Formula; Symmetry; Case; Method; Result; observed
Al9Pd8Sr2; R-3m, rhombohedral; -; DFT-PBE; mean atomic volume 17.4 Å³ per atom; -
Y2TlCsS4; P2/m, monoclinic; -; HSEsol; "calculated direct band gap 2.99 eV; density ρ 4.99 g/cm^3; energy above the lowest-energy combination of other phases 11 meV atom⁻¹"; -
Ga5V2; P4/mbm, tetragonal; -; DFT-PBE; mean atomic volume 15.5 Å³ per atom; volume 15.47 Å³/atom (diffraction)
AuCsO2; I41/amd, tetragonal; -; DFT-r2SCAN; mean atomic volume 26.8 Å³ per atom; -
TlUO3; Pm-3m; -; r2SCAN, fully quasi-harmonic; r2SCAN full-QHA average linear CTE at 300 K 6.8 ppm/°C; -
beta-LiAsSe2; -; -; DFT-r2SCAN; calculated direct band gap 1.11 eV; optical gap 1.06 eV (at an unstated temperature)
UPtCsNSe; P4/nmm, tetragonal; -; DFT-PBE; "density ρ 9.06 g/cm^3; energy above the lowest-energy combination of other phases 158 meV atom⁻¹; atomization energy per atom 5.03 eV/atom; N(E_F) 1.22 per eV per atom"; -
BiLiCl4; Cmmm, orthorhombic; -; r2SCAN+rVV10; "density ρ 3.84 g/cm^3; energy above the lowest-energy combination of other phases 35 meV atom⁻¹; atomization energy per atom 3.06 eV/atom"; -
H5P3O10; P1, triclinic; spin polarisation off; r2SCAN+rVV10; "density ρ 2.34 g/cm^3; atomization energy per atom 4.60 eV/atom"; -
AgHoSe2; P212121, orthorhombic; -; DFT-r2SCAN; mean atomic volume 24.6 Å³ per atom; -
Cu2Ba3Ge7S18; P1, triclinic; -; HSEsol; "calculated direct band gap 2.33 eV; density ρ 3.99 g/cm^3; energy above the lowest-energy combination of other phases 30 meV atom⁻¹"; -
ZnCs4As2; R-3m, rhombohedral; -; DFT-r2SCAN; net spin moment 0.00 μ_B/atom; -
titanium diselenide; P-3m1, trigonal; spin polarisation off; DFT-PBE; "density ρ 4.68 g/cm^3; atomization energy per atom 4.63 eV/atom; N(E_F) 0.30 per eV per atom"; "TiSe2 (P-3m1): cohesive energy 4.49 eV per atom (heats of formation); TiSe2 (hexagonal, P-3m1): density 5.26 g/cm³"
Al4La; I4/mmm, tetragonal; -; DFT-r2SCAN; formation energy -0.38 eV/atom; Al4La (phase not stated): formation enthalpy -42.2 kcal/mol (298 K)
lead magnesium tungstate; Fm-3m, cubic; -; DFT-r2SCAN; "shear elastic modulus 72 GPa; tensile modulus 185 GPa"; -
RbCoO2; P41212; -; r2SCAN+U; "density ρ 4.42 g/cm^3; energy above the lowest-energy combination of other phases 7 meV atom⁻¹"; RbCoO2 (orthorhombic, Pbca): density 4.46 g/cm³ (powder, directly measured, not X-ray density)
Fe7Ca2O12; C2/m, monoclinic; -; r2SCAN+U; mean atomic volume 11.8 Å³ per atom; -
SnNaCsSe3; Cmcm, orthorhombic; -; r2SCAN+rVV10; net spin moment 0.00 μ_B/atom; -
Cu3Sr2BaP3; P-62m, hexagonal; -; DFT-HSE06; calculated band-gap energy 0.15 eV; -
copper(I) chloride; Cmme, orthorhombic; -; DFT-HSE06; calculated direct band gap 3.79 eV; CuCl (zincblende, F-43m): band gap 3.4 eV
BaPb3O3Cl2; P1; -; DFT-HSE06; net spin moment 0.00 μ_B/atom; -
Ag3Zr4; I4/mmm, tetragonal; -; DFT-r2SCAN; net spin moment 0.00 μ_B/atom; -
YBaAgS3; Cmcm, orthorhombic; -; DFT-PBE; calculated band-gap energy 1.68 eV; -
AlSrSiH; P3m1, trigonal; -; AFQMC on cohesion (with the RPA's size correction); "AFQMC cohesive energy 3.58 eV/atom; correlation share of E_coh 35 %"; -
VCsCl6; R-3m, rhombohedral; -; r2SCAN+rVV10; mean atomic volume 28.6 Å³ per atom; -
Rb3LiPd2O4; P2/m; -; DFT-r2SCAN; mean atomic volume 19.3 Å³ per atom; -
YCmBr6; Pn-3; -; r2SCAN+rVV10; "density ρ 4.67 g/cm^3; energy above the lowest-energy combination of other phases 87 meV atom⁻¹; atomization energy per atom 4.18 eV/atom"; -
R-phase bismuth ferrite; -; -; r2SCAN+U fit to orders; "width of the magnon spectrum from mapping the energies of magnetic orders onto a spin model 82 meV; paramagnetic Curie temperature θ_p by total-energy mapping of magnetic orders -913 K; magnon velocity from energy mapping 28.6 km s⁻¹; mean-field T_N from exchange constants fitted to magnetic orderings 785 K"; highest magnon energy 72.5 meV (at 5 K, by inelastic neutron scattering, on co-aligned single crystals)
cobalt tetrafluoride; P2/c, monoclinic; -; r2SCAN+U; "max. atomic moment 2.31 Bohr magnetons; magnetic polarization J 0.00 T; lowest energy among non-FM spin configurations, referenced to FM -7 meV per magnetic atom"; -
mercuric bromide; Cmc21, orthorhombic; -; r2SCAN+rVV10; "shear elastic modulus 6 GPa; tensile modulus 15 GPa"; -
Al2Zn2Ca; I4/mmm, tetragonal; -; DFT-r2SCAN; net spin moment 0.00 μ_B/atom; -
vanadium(II) bromide; P-3m1, trigonal; -; DFT-HSE06; calculated direct band gap 4.02 eV; -